{"compound": "Pb2Sn2HgS5", "space_group": "Cm", "method": "HSE06 hybrid DFT", "cell parameter a [Å]": 7.364, "cell length b [Å]": 4.208, "c-axis lattice parameter [Å]": 16.80, "ρ [g/cm3]": 6.463, "mean NN distance [Å]": 2.641, "β angle of the conventional unit cell [degrees]": 91.60}
{"compound": "Au2InSn", "space_group": "I-4m2", "method": "DFT-LDA", "volume [Å3/atom]": 19.9}
{"compound": "BaCuAgSnGe", "space_group": "Imm2", "method": "r2SCAN meta-GGA", "remark": "without LO-TO splitting", "maximum zone-center phonon frequency (no LO-TO splitting) [cm^-1]": 183}
{"compound": "Cs3Ag3Sb2", "space_group": "R-3m, no. 166", "method": "PET-OMAD-S (machine-learned potential)", "formation energy from the elements [eV per atom]": -0.31}
{"compound": "solid hydrogen peroxide (HO)", "space_group": "P41212", "system": "at 4 GPa", "method": "HSE06+D3", "lowest q = 0 optical phonon frequency ν_opt (minus sign if imaginary) [cm^-1]": 112.8}
{"compound": "LuCuOS", "space_group": "Cmme, no. 67", "method": "DFT (PBEsol)", "computed minimum direct band gap [eV]": 0.962}
{"compound": "CdB2GeO6", "space_group": "R-3, no. 148", "method": "PET-OMAD-S (machine-learned potential)", "bulk modulus [GPa]": 155}
{"compound": "rhombohedral antimony", "space_group": "R-3m, no. 166", "system": "biaxial ε_∥ = -0.5%, (11-20) plane", "method": "r2SCAN meta-GGA", "remark": "without LO-TO splitting", "maximum zone-center phonon frequency (no LO-TO splitting) [cm^-1]": 157, "expt.": "unstrained Sb (R-3m): highest zone-centre phonon = 155.8 cm⁻¹ (single crystal, 7 K, femtosecond pump-probe reflectivity)"}
{"compound": "Pb4SSe2Te", "space_group": "P4/mmm, no. 123", "system": "biaxial ε_∥ = -0.5%, (001) plane", "method": "HSE06 hybrid DFT", "computed minimum direct band gap [eV]": 0.515}
{"compound": "CuZnAs", "space_group": "P63mc, no. 186", "system": "biaxial ε_∥ = +1.6%, (11-20) plane", "method": "r2SCAN meta-GGA", "average DOS within approximately ±0.2 eV of the Fermi level [states/eV per atom]": 0.058, "E_strained − E_unstrained [meV/atom]": 3.215, "mean in-plane stress σ_∥ (positive = tensile) [GPa]": 1.791}
{"compound": "La2Cu2Sn", "space_group": "Immm", "method": "r2SCAN meta-GGA", "volume [Å3/atom]": 23.8}
{"compound": "Pb3Ga3Ge2SbO14", "space_group": "P321, no. 150", "method": "DD-r²SCANH+SOC", "computed minimum direct band gap [eV]": 4.752}
{"compound": "Na3Cd2Cl7", "space_group": "I4/mmm", "method": "vdW-DF-C09", "lowest q = 0 optical phonon frequency ν_opt (minus sign if imaginary) [cm^-1]": -61.21}
{"compound": "Sr2Mn3As2O2", "space_group": "I-4m2, no. 119", "method": "r2SCAN meta-GGA", "magnetic moment [μB per atom]": 0.52}
{"compound": "Na2CdSiSe2Te2", "space_group": "C2, no. 5", "system": "using the Ag2CdSiSe2Te2 cell parameters", "method": "r2SCAN meta-GGA", "lowest q = 0 optical phonon frequency ν_opt (minus sign if imaginary) [cm^-1]": 28.29}
{"compound": "Pb3Cd2S5", "space_group": "R-3m, no. 166", "method": "rev-vdW-DF2", "remark": "doubtful: it includes the strain energy of another functional's geometry", "formation energy from the elements [eV per atom]": -0.65}
{"compound": "In2Al2PAs3", "space_group": "P3m1, no. 156", "system": "(10-10) in-plane biaxial strain of +2.4%, no out-of-plane cell relaxation", "method": "PET-MAD-S 1.6 (machine-learned potential)", "lowest q = 0 optical phonon frequency ν_opt (minus sign if imaginary) [cm^-1]": 45.52}
{"compound": "BaSr4O5", "space_group": "C2/m", "method": "SevenNet-0 (machine-learned potential)", "formation energy from the elements [eV per atom]": -2.70}
{"compound": "Ag2HgSnS2TeSe", "space_group": "P1, no. 1", "method": "MACE-MPA-0 (machine-learned potential)", "lowest q = 0 optical phonon frequency ν_opt (minus sign if imaginary) [cm^-1]": 23.01}
{"compound": "strontium chloride", "space_group": "P42/mnm, no. 136", "method": "B3PW91", "computed band-gap energy [eV]": 7.05, "expt.": "SrCl2 (Fm-3m): band gap = 7.5 eV"}
{"compound": "Sr7MgSi4", "space_group": "P-43m, no. 215", "method": "HSE06 hybrid DFT", "hole conductivity effective mass (directional harmonic mean) [mₑ]": 0.731}
{"compound": "Ga3In2P4Sb", "space_group": "Cm, no. 8", "method": "r2SCAN meta-GGA", "hole conductivity effective mass (directional harmonic mean) [mₑ]": 0.168}
{"compound": "B2 CoHf", "method": "DFT (PBEsol)", "volume [Å3/atom]": 15.1, "expt.": "volume = 15.84 Å³/atom (diffraction)"}
{"compound": "SrLaPd2Sb2", "space_group": "P-3m1, no. 164", "method": "DFT (PBEsol)", "average DOS within approximately ±0.2 eV of the Fermi level [states/eV per atom]": 0.403, "Hill-averaged shear modulus G_H [GPa]": 27.12, "aggregate Young's modulus Y (VRH) [GPa]": 72.24, "elastic stiffness coefficient c11 [GPa]": 139.5, "elastic stiffness coefficient c12 [GPa]": 98.83, "elastic stiffness coefficient c13 [GPa]": 36.94}
{"compound": "La2NiZn", "space_group": "R3m, no. 160", "method": "MACE-MPA-0 (machine-learned potential)", "remark": "doubtful: it relaxed to a cell whose proportions differ from the given one's by over 8%", "volume [Å3/atom]": 23.9}
{"compound": "Zn2HgSe3", "space_group": "I212121, no. 24", "method": "DFT-LDA", "formation energy from the elements [eV per atom]": -0.39}
{"compound": "SnN2", "space_group": "Pa-3, no. 205", "method": "GLLB-SC", "computed minimum direct band gap [eV]": 2.241}
{"compound": "strontium metavanadate", "space_group": "C2/m, no. 12", "system": "pressure: 2 GPa", "method": "r2SCAN meta-GGA", "lowest q = 0 optical phonon frequency ν_opt (minus sign if imaginary) [cm^-1]": 96.84, "relative permittivity ε_r (electronic contribution, averaged over directions)": 4.716, "direction-averaged n(0)": 2.172}
{"compound": "Cu2GaBTe4", "space_group": "I-4", "system": "+1% uniaxial strain along [100]", "method": "r2SCAN meta-GGA", "remark": "doubtful", "static relative permittivity": 12.6}
{"compound": "SrCaZrPbO6", "space_group": "R3, no. 146", "system": "-0.8% uniaxial strain parallel to [1-100]", "method": "r2SCAN meta-GGA", "cell parameter a [Å]": 5.781, "c-axis lattice parameter [Å]": 14.44, "ρ [g/cm3]": 6.190, "mean NN distance [Å]": 2.160, "d_min(Ca–first shell) [Å]": 2.373, "longest Ca–neighbour distance in the first coordination sphere [Å]": 2.470}
{"compound": "CuInSiS4", "space_group": "I-4", "method": "DFT (PBEsol)", "Hill-averaged shear modulus G_H [GPa]": 22.84, "aggregate Young's modulus Y (VRH) [GPa]": 58.67, "elastic stiffness coefficient c11 [GPa]": 66.90, "elastic stiffness coefficient c12 [GPa]": 26.12, "elastic stiffness coefficient c13 [GPa]": 39.88}
{"compound": "Li3Rh6Si2Ge", "space_group": "Immm, no. 71", "method": "HSE06 hybrid DFT", "computed band-gap energy [eV]": 0.00}